Formula & Space group & System & Theory & Remark & Result & lab value \\
\hline
BaSrCd2Zn2 & #164 & on the lattice of BaSrAg2Zn2 & HSE06 & - & calculated VBM–CBM gap 0.00 eV & - \\
Ge3Si & #115 & at 8 GPa & M06-SX & - & calculated min. direct gap 1.105 eV & - \\
MnCo2Ge & Fm-3m & -4.5% biaxial strain in the (001) plane & HSE06 & - & calculated VBM–CBM gap 0.00 eV & unstrained MnCo2Ge (L21 Heusler, Fm-3m): band gap = 0 eV (metallic, no gap) \\
W3Ta8Mo & #71 & at 8 GPa & N12 & - & electronic density of states near the Fermi level (within about 0.4 eV) 0.916 states/eV per atom & - \\
CaMg5As4 & #164 & - & optB88-vdW & - & average volume per atom 22.6 Å^3/atom & - \\
TiAg2 & #191 & - & rSCAN & - & ΔH_f 0.10 eV/atom & - \\
ZrN & P63/mmc & - & RPA@r2SCAN & - & ΔH_f -1.80 eV/atom & ZrN (Fm-3m): formation enthalpy = -87 kcal/mol (298 K) \\
In2ZnZrN4 & #6 & - & HISS & - & average volume per atom 14.4 Å^3/atom & - \\
Co2AlRu3Cu2 & I4mm & - & LDA & doubtful: it includes the strain energy of another functional's geometry & mixing enthalpy with respect to P4/mmm CoRu2Cu and P4/mmm CoAl2Cu -31.58 meV per atom & - \\
trigonal BaSi2 & #164 & +2.4% uniaxial strain along [0001], other dimensions held & HSE06 & - & calculated VBM–CBM gap 0.00 eV & unstrained BaSi2 (orthorhombic): band gap = 1.3 eV (polycrystal, resistivity vs temperature) \\
MgZn2S2Se & P3m1 & - & HSEsol & - & calculated VBM–CBM gap 2.70 eV & - \\
In2Al4P3As3 & #156 & - & r2SCAN+SOC & doubtful: it includes the strain energy of another functional's geometry & ΔH_f -0.56 eV/atom & - \\
SrAg6F8 & #148 & - & PBEsol & - & lattice parameter a 9.179 Å; c-axis lattice parameter 9.415 Å; ρ 6.431 g/cm³; nearest-neighbor distance averaged over all atoms 2.251 Å; shortest F–neighbor distance in the first coordination shell 2.231 Å; longest F bond length in the first coordination shell 2.810 Å & - \\
EuC2 & I4/mmm & +3% biaxial strain in the (001) plane & r²SCAN & - & calculated VBM–CBM gap 0.00 eV & - \\
SnHg2ZnTe4 & #160 & - & HSE06 & - & calculated VBM–CBM gap 0.78 eV & - \\
Rb2PdSeS & #12 & - & r²SCAN & doubtful & average electron effective mass 0.73 m0 & - \\